Computed values

Formula  Space group  System  Functional  Remark  Result  measured
C$_{16}$H$_{8}$N$_{2}$  P-1  at 1.5 GPa  non-SCC DFTB+LJ (tight binding)  -  calculated lowest direct bandgap 2.112 eV  -
CuNbO$_{3}$  C2/m  +0.5% uniaxial strain along [001]  AM05  -  calculated lowest direct bandgap 1.220 eV  unstrained CuNbO3 (C2/m): smallest direct gap = 2.09 eV (powder, diffuse reflectance)
WMoS$_{6}$  P3m1  -  sX-LDA  doubtful: the gap is so narrow that the bands may be crossed or inverted  calculated lowest direct bandgap 0.137 eV  -
2H-CuAlO$_{2}$  -  -  TASK  -  calculated lowest direct bandgap 3.245 eV  -
CaSiF6 (calcium silicofluoride)  R-3, rhombohedral  -  hybrid DFT (HSE06)  doubtful: it relaxed to a cell whose proportions differ from the given one's by over 8%  calculated lowest direct bandgap 9.776 eV; directional harmonic mean hole mass ⟨1/m$_{h}$*⟩⁻¹ 7.230 m0; median photon energy of the optical transitions 20.15 eV  -
Cs2InBr5  P4/mmm  -  DFT (r2SCAN)  -  calculated lowest direct bandgap 2.333 eV  -
RaAg2SiS4  I222  on the lattice of RaAg2SiSe4  DFT (PBEsol)  -  calculated lowest direct bandgap 1.516 eV  -
B1 KH  -  -  HSE06@PBE  -  calculated lowest direct bandgap 4.501 eV  -
Cd$_{2}$Mg$_{6}$S$_{5}$Te$_{3}$  P3m1  -  DFT (LDA)  -  calculated lowest direct bandgap 0.373 eV  -
gamma-CsPbI3  Pnma  +0.75% biaxial strain in the (001) plane  M06-SX  -  calculated lowest direct bandgap 3.526 eV  -
Cu2GeSe3  Cc  -  r2SCAN0  doubtful  calculated lowest direct bandgap 1.226 eV  band gap = 0.81 eV (300 K, optical absorption edge)
Cd$_{4}$HgSe$_{5}$  I-4  -  DFT (r2SCAN)  -  calculated lowest direct bandgap 0.665 eV  -
ScInAl$_{2}$N$_{4}$  P3m1  -2% uniaxial strain along [0001]  GW (G₀W₀@PBEsol)  -  calculated lowest direct bandgap 2.933 eV  -
C$_{20}$H$_{8}$S$_{2}$  P2$_{1}$/c  at 4.5 GPa  SCAN+rVV10  -  calculated lowest direct bandgap 2.003 eV  -
HgZn$_{3}$Se$_{4}$  P-4m2  -  HSEsol  -  calculated lowest direct bandgap 1.451 eV; directional harmonic mean hole mass ⟨1/m$_{h}$*⟩⁻¹ 0.244 m0  -
SF$_{6}$  Im-3m  at 6 GPa  rev-vdW-DF2  -  calculated lowest direct bandgap 5.862 eV  -
GaAl$_{4}$N$_{5}$  I4/m  -4.5% uniaxial strain along [100], other dimensions held  DD-r2SCANH  -  calculated lowest direct bandgap 6.425 eV  -
In2AlGa2P4As  Cm  +2.4% uniaxial strain along [100], other dimensions held  hybrid DFT (HSE06)  -  calculated lowest direct bandgap 1.698 eV; strain energy 5.988 meV atom⁻¹; σ (uniaxial, tension positive) 3.431 GPa  -
Sr$_{2}$MgSO$_{6}$  Fm-3m  -  GW (G₀W₀@PBE)  -  calculated lowest direct bandgap 4.564 eV  -
C$_{18}$H$_{18}$Cl$_{2}$N$_{2}$O$_{2}$  P-1  -3% biaxial strain in the (010) plane  B3PW91  -  calculated lowest direct bandgap 4.325 eV  -
stannite-type Cu$_{2}$CdGeTe$_{4}$  -  +4.5% shear strain between [110] and [001]  CAM-B3LYP  -  calculated lowest direct bandgap 2.811 eV  -
NaPbCoH$_{6}$  F-43m  -  SCAN  -  calculated lowest direct bandgap 1.945 eV  -
orthorhombic V$_{2}$O$_{5}$  Pmmn  -  hybrid DFT (HSE06)  doubtful: it relaxed to a cell whose proportions differ from the given one's by over 8%  calculated lowest direct bandgap 4.024 eV  smallest direct gap = 2.3 eV (powder, diffuse reflectance)
Ga$_{2}$Te$_{3}$  I4$_{1}$md  on the lattice of Al2Te3  hybrid DFT (HSE06)  -  calculated lowest direct bandgap 1.833 eV; directional harmonic mean hole mass ⟨1/m$_{h}$*⟩⁻¹ 0.320 m0  unstrained Ga2Te3 (α, cubic, F-43m): hole mass = 0.23 m_e